According to DFT (PBE), ZrCoH3 in Cmcm, No. 63 (+3% biaxial (001) strain at constant perpendicular cell length) has a calculated band gap of 0.0 eV.
According to DFT (PBE), ScAlN2 in P3m1 (at 20 GPa) has a calculated band gap of 1.7 eV.
According to HSE06@PBE, Li2TaNbO6 in R-3, No. 148 (uniaxial strain ε = +3% along [11-20]) has a calculated band gap of 4.8 eV.
At the GW (G₀W₀@LDA) level, ZrTiO4 in P-4m2, No. 115 (under 4 GPa pressure) shows a calculated band gap of 3.9 eV. As measured, ZrTiO4 (alloy, Pbcn) at ambient pressure has a band gap of 3.65 eV (diffuse reflectance at room temperature).
According to DFT-LDA, an ultrathin sheet of InGaSe3 has a calculated band gap of 0.3 eV.
At the r²SCAN+rVV10 level, WMoS2Se2 in Cm, No. 8 ((100) in-plane biaxial strain of -0.75%) shows a calculated band gap of 1.0 eV. In experiments on WMoS2Se2 (alloy, P63/mmc), the optical gap is 1.74 eV (nanostructure, UV-Vis absorbance).
At the revPBE level, layered hexagonal AlN shows a calculated band gap of 3.5 eV. Experimentally, AlN (wurtzite, P63mc) has a band gap of 6.0 eV (300 K).
According to HSE03, InGa3AlP5 in R3m, No. 160 has a calculated band gap of 1.8 eV.
At the DFT (PBEsol) level, a sheet of Pt3SeS5 (+1.5% biaxial strain in its plane) shows a calculated band gap of 1.6 eV.
According to hybrid DFT (HSE06), PbHgZnTe3 in P3m1 has a calculated band gap of 1.1 eV.
At the DFT (PBEsol) level, an ultrathin sheet of NbSe2 (in the MoSe2 lattice) shows a calculated band gap of 0.0 eV.
According to DFT (r2SCAN), In2GaAl3Sb6 in Cm, No. 8 has a calculated band gap of 0.5 eV.
At the DFT (r2SCAN) level, an ultrathin sheet of GeBiSbTe4 (uniaxial ε = +3% along the shortest lattice translation) (remark: doubtful: the k-points may have missed a band edge, or a crossing of bands) shows a calculated band gap of 0.9 eV.
At the DFT (PBEsol) level, Pb5SSeTe3 in I4mm, No. 107 shows a calculated band gap of 0.5 eV.
According to HSE06@PBE, CsNaClI in R3m, No. 160 has a calculated band gap of 4.4 eV.
According to DFT-LDA, AuLi in P63/mmc has a calculated band gap of 0.0 eV.
At the hybrid DFT (HSE06) level, Cs2MnTe2 in Ibam, No. 72 (uniaxial [010] strain of -4.5%, laterally clamped) shows a calculated band gap of 2.7 eV.
According to DFT (PBE), AlNbO4 in P-4m2, No. 115 (under 6 GPa pressure) has a calculated band gap of 2.4 eV.
According to HSEsol, RbYTe2 in P6_3/mmc, No. 194 has a calculated band gap of 1.9 eV.
According to DFT (PBE), PbSnSe2 in R-3m, No. 166 (under 4 GPa pressure) has a calculated band gap of 0.0 eV.
At the HSE06@PBE level, MgCdZnO3 in P3m1, No. 156 (uniaxial strain ε = +1.5% along [0001]) shows a calculated band gap of 1.9 eV.
At the LAK level, VPtS4 in P2/m, No. 10 shows a calculated band gap of 0.0 eV.
According to GW (G₀W₀@PBE), Al2PAs in P3m1, No. 156 (uniaxial strain ε = -2% along [0001]) has a calculated band gap of 2.4 eV.
At the GW (G₀W₀@PBE) level, Li3As in Fm-3m, No. 225 shows a calculated band gap of 1.9 eV.
At the hybrid DFT (HSE06) level, TiSiO4 in F-43m, No. 216 (under 3 GPa pressure) shows a calculated band gap of 6.1 eV.
According to LAK, YScTaNbO8 in P2, No. 3 (uniaxial strain ε = -1.2% along [001]) has a calculated band gap of 4.3 eV.
According to DFT (PBE), LaTiO2Se in P4/mmm has a calculated band gap of 0.0 eV.
At the HSE06@PBE level, SiO2 in I41/amd shows a calculated band gap of 7.8 eV. When SiO2 (phase not stated) is measured, the band gap is 9.0 eV (indirect).
At the GFN1-xTB (tight binding) level, Ge5Si3 in P3m1 (+3% biaxial strain in the (0001) plane) shows a calculated band gap of 0.2 eV.
At the DFT-LDA level, TaNiH in Cm, No. 8 (in the TaVH lattice) shows a calculated band gap of 0.0 eV.
According to hybrid DFT (HSE06), AlBN2 in P3m1, No. 156 (-4.5% biaxial (0001) strain at constant perpendicular cell length) has a calculated band gap of 4.8 eV.
According to DFT (PBEsol), SiGe in R-3m, No. 166 (uniaxial strain ε = -2% along [11-20]) (remark: doubtful: the gap is so narrow that the bands may be crossed or inverted) has a calculated band gap of 0.1 eV. When Si0.5Ge0.5 (alloy, amorphous) is measured, the optical gap is 1.43 eV (film, hydrogenated a-Si,Ge:H, about 50 at.% Ge, magnetron sputtered, Tauc plot).